DFT results

monoclinic PtHfS4 in P2/m by PET-MAD-S 1.6+D3(BJ) (machine-learned potential) -> B0 39 GPa
trigonal Mg3SiGe2N6 in P31c by PET-OMat-S (machine-learned potential) -> B0 133 GPa
tetragonal PbSi2N4 in I-42d by PET-OMat-S (machine-learned potential) -> B0 173 GPa
rock-salt GeSe in Fm-3m by r2SCAN -> B0 62 GPa; vs experiment: GeSe (Pnma): bulk modulus 37.9 GPa
monoclinic Ga3Sc4N7 in C2/m by PET-OMat-S (machine-learned potential) -> B0 186 GPa
rhombohedral BiRuSc2O6 in R3 by SevenNet-0 (machine-learned potential) -> B0 131 GPa
monoclinic ZrO2 in P21/c by r2SCAN -> B0 190 GPa; vs experiment: bulk modulus 210 GPa (ZrO2 type, 7-coordinated)
tetragonal NbBa2BiO6 in P4/mmm by MACE-MPA-0 (machine-learned potential) -> B0 106 GPa
tetragonal WTeO6 in P4/mmm by MACE-MPA-0 (machine-learned potential) -> B0 167 GPa
AgNiSn in I4/mmm by PBEsol -> B0 125 GPa
4H-Ag in P63/mmc by MACE-MPA-0 (machine-learned potential) -> B0 81 GPa; vs experiment: Ag (Fm-3m): bulk modulus 104 GPa (single crystal, 300 K, ultrasonic pulse-echo)
tetragonal Ti7C3N4 in I4mm by PET-OMat-S (machine-learned potential) -> B0 256 GPa